Calculated properties

Sc2CI2 (space group R-3m), initial symmetry C2/m; LDA (remark: doubtful: it includes the strain energy of another functional's geometry); formation energy -1.20 eV/atom
Ir2Ni4Sn2C (space group P4/mmm); rSCAN (remark: doubtful: it includes the strain energy of another functional's geometry); formation energy -0.04 eV/atom
MgHfCu4 (space group F-43m); PET-OMAD-S (machine-learned potential); volume 13.9 Å³/atom
RbVOCl4 (space group C2); r2SCAN+D3(BJ); formation energy -1.87 eV/atom
SiSn (space group P-3m1), [11-20] axis strained uniaxially by +1%; CHGNet 0.3.0 (machine-learned potential); energy relative to the unstrained cell 0.265 meV/atom; uniaxial stress, positive in tension 0.175 GPa
Mg2Ta2O7 (space group C2/m), -1.5% strain along [100], no Poisson relaxation; HSE06+BSE; median energy of the optical transitions 9.092 eV
Rb2LaLuTe4 (space group P2/m); r2SCAN; density 5.306 g/cm³; mean distance to the nearest neighbour 3.252 Å; lattice constant a 7.971 Å; lattice constant b 4.594 Å; lattice constant c 8.907 Å; β of the conventional cell 107.3 °
Ga2GeTe (space group Aem2); r2SCAN; electron effective mass 0.03 m_e
Co3Pt2Fe3 (space group R-3m); r2SCAN; density of states within about 0.2 eV of the Fermi level 0.647 states/eV per atom; spin polarisation near the Fermi level -59.03 %; largest spin moment on one atom 3.169 μB
Zr3VSi4C8 (space group P1); SevenNet-l3i5 (machine-learned potential) (remark: without LO-TO splitting); highest zone-center phonon 794 cm-1
NpCo2 (space group Fd-3m), +2.25% biaxial strain parallel to (001), zero out-of-plane strain; r2SCAN; magnetic moment 0.62 μB/atom
XeC2O4F2 (space group C2/m), 3 GPa; DD-RSH-CAM; theoretical smallest direct gap 7.454 eV
HfTi2C2 (space group P3m1), 5 GPa; r2SCAN; volume 12.9 Å³/atom
LuGaCl6 (space group C2); rev-vdW-DF2; median energy of the optical transitions 8.535 eV
UGa3 (space group P4/mmm); MACE-MPA-0 (machine-learned potential) (remark: not the ground state); volume 19.7 Å³/atom [measured: UGa3 (Pm-3m): volume 19.16 Å³/atom (diffraction)]
InGaNSb (space group P3m1), at the lattice parameters of InAlNSb; r2SCAN; theoretical band gap 0.00 eV